[GFN1-xTB (tight binding)] ordered W0.5Mo0.5S2 [R3m, no. 160], -1.5% [1-100] uniaxial strain (remark: doubtful: it relaxed to a cell whose proportions differ from the given one's by over 8%): V/N = 17 A^3/atom
[PET-MAD-S 1.6 (machine-learned potential)] ScBiO3 [P63/mmc, no. 194]: V/N = 15 A^3/atom; vs expt.: ScBiO3 (C2): volume 13.73 Å³/atom (diffraction)
[PET-OMat-S (machine-learned potential)] 3C-SiC [F-43m, no. 216], (001) plane strained biaxially by -0.5%: V/N = 10 A^3/atom; vs expt.: unstrained SiC (F-43m): volume 10.35 Å³/atom (diffraction)
[optB88-vdW] TiAsCl [P3m1, no. 156]: V/N = 22 A^3/atom